Calculated properties

C14H8S2 [P21/c]
functional: PET-OMAD-S+D3(BJ) (machine-learned potential)
average volume per atom: 10.3 A^3/atom
measured: volume = 11.02 Å³/atom (123 K, diffraction)

Cu6Ba3SiGe2 [C2/m, no. 12], ordered, space group C2/m, 67% unlike pairs
functional: DFT-r2SCAN
average volume per atom: 21.8 A^3/atom

GeSi5 [C222], +3% biaxial strain in the (001) plane
functional: DFT-HSE06
average volume per atom: 21.2 A^3/atom

MgC2 [P42/mnm, no. 136], under biaxial strain of -0.8% in the (001) plane
functional: PET-OMAD-S (machine-learned potential)
average volume per atom: 12.5 A^3/atom